* Ni2GeSi in Pmn21, (100) surface, 6.8 Å film: optB88-vdW WF 4.6 eV
* Zr2Fe in I4/mcm, (101) surface, 4.2 Å film: DFT-PBEsol density of states N(E) averaged over approximately EF ± 0.2 eV 1.311 states/eV per atom
* W2MoGeSi5 (010) surface in Cm, film thickness 6.8 Å: DFT-r2SCAN density of states N(E) averaged over approximately EF ± 0.2 eV 0.665 states/eV per atom
* Rb3As in P6_3/mmc, Si_As defect, 1 out of 6: DFT-PBEsol (remark: doubtful: it includes the strain energy of another functional's geometry) substitution energy E_sub 2.5 eV
* PbSiN2 in P3m1, two-dimensional crystal, 1L: SCAN (remark: doubtful) electron affinity (EA) 4.7 eV
* PdTe2 in Pa-3: DFT-PBEsol volume 24 A^3/atom; vs observed: PdTe2 (P-3m1): volume 23.90 Å³/atom (113 K, diffraction)
* AlNbO4 in I-4m2, O_i^{×} defect, 30-site supercell: DFT-PBEsol computed max. energy gap near EF 1.610 eV, computed HOMO-LUMO energy gap ΔEHL 1.610 eV
* Sn3Si5 in Pm: GFN1-xTB (tight binding) bulk modulus 74 GPa
* ZrTi3Nb2N6 in P4/mmm: DFT-r2SCAN lattice parameter a 3.096 Å, unit-cell parameter c 13.05 Å
* NbWTe4 in Cm, sheet, 1 layer: PET-OMat-S (machine-learned potential) (remark: doubtful: it includes the strain energy of another functional's geometry) ΔEf -0.3 eV per atom
* Sc2AlIn3N6 in C2/m, (010) surface, 9.5 Å film: DFT (LDA) surface energy 2.1 J/m^2
* Ta4Se5S3, sheet: DFT-PBEsol density of states N(E) averaged over approximately EF ± 0.4 eV 0.586 states/eV per atom
* orthorhombic PdSe2, Se_Pd^{×} defect, 24-atom host supercell, Se-rich regime: MACE-MPA-0 (machine-learned potential) (remark: doubtful: it includes the strain energy of another functional's geometry) formation enthalpy 1.0 eV
* Heusler LiAg2Sn in Fm-3m, Cd substituting for Ag, 25% Cd: DFT-PBE density of states N(E) averaged over approximately EF ± 0.4 eV 0.220 states/eV per atom
* Sn2GeSe6 in C2/m, two-dimensional crystal, 2-layer: PBE+D3(BJ) computed electronic band gap 0.3 eV
* HfZrS2Se2 in P3m1: HSEsol computed max. energy gap near EF 1.071 eV, computed HOMO-LUMO energy gap ΔEHL 1.071 eV
* Heusler Co2MnSi (110) surface in Fm-3m, film thickness 3.9 Å: DFT (LDA) density of states N(E) averaged over approximately EF ± 0.2 eV 0.995 states/eV per atom, maximum spin magnetic moment on a single atom 3.010 Bohr magnetons
* MnBi2Se4 in P-1: DFT-HSE06 (remark: not the ground state) maximum spin magnetic moment on a single atom 4.446 Bohr magnetons; vs observed: MnBi2Se4 (C2/m): ordered moment 3.45 μB (single crystal, for Mn, 4.2 K, single-crystal neutron diffraction)
* NaLiTaNbS6 in R3: DFT-PBEsol (remark: doubtful) harmonic average of the effective mass of holes over crystal directions 0.750 m₀
* Ba2SrCo3O6 in C2: DFT-r2SCAN (remark: doubtful: it includes the strain energy of another functional's geometry) mixing enthalpy with respect to P3121 BaCoO2 and P3121 SrCoO2 -3.757 meV per atom
* pyrite-type NiS2 (001) surface in Pa-3, film thickness 5.5 Å: DFT-PBE density of states N(E) averaged over approximately EF ± 0.2 eV 0.591 states/eV per atom
* TiSi3O8 in Cmmm, V_O^{×} defect (site 3 of 3), 24 atoms per supercell, pure elements as reference: DFT-PBEsol formation enthalpy 6.2 eV
* A7 Sb: r2SCAN+SOC (remark: doubtful: the k-mesh, or the interpolation on it, may be too coarse) density of states N(E) averaged over approximately EF ± 0.4 eV 0.160 states/eV per atom
* Li2Ga2AlGe in P1: DFT-PBE volume 18 A^3/atom
* CoRu in P4/mmm: DFT-PBEsol volume 12 A^3/atom
* Sc4SnO8 in C2/m: DFT-r2SCAN computed max. energy gap near EF 4.061 eV, computed HOMO-LUMO energy gap ΔEHL 4.061 eV
* Al3P2As (11-20) surface in P3m1, film thickness 5.9 Å: DFT-PBEsol surface energy 1.0 J/m^2
* Li2TaNbO6 in R3: DFT-PBEsol static dielectric constant 41
* orthorhombic MgGeN2 in Pna21: DFT-PBEsol lattice parameter a 5.500 Å, unit cell dimension b 6.623 Å, unit-cell parameter c 5.176 Å, mass density 4.401 g/cm^3, mean nearest-neighbour distance 1.913 Å, closest atom–atom distance 1.854 Å; vs observed: a = 5.494, b = 6.611, c = 5.166 Å (wurtzite-derived orthorhombic, powder, on the paper's own axes), density 4.41 g/cm³ (X-ray density, X-ray powder diffraction)
* BN in F-43m, (110) surface, 12.8 Å film: DFT-PBE mean nearest-neighbour distance 1.537 Å, film thickness (nucleus to nucleus) 11.53 Å, closest atom–atom distance 1.459 Å
* K2Ag4Cl4IBr in Pm: DFT-PBEsol average distance from K to its 6 nearest neighbors 3.287 Å
* LaYAl2O6 in I-42m: DFT-PBEsol lattice parameter a 5.257 Å, unit-cell parameter c 7.538 Å, mass density 6.021 g/cm^3, mean nearest-neighbour distance 1.993 Å, average distance from Al to its 6 nearest neighbors 1.894 Å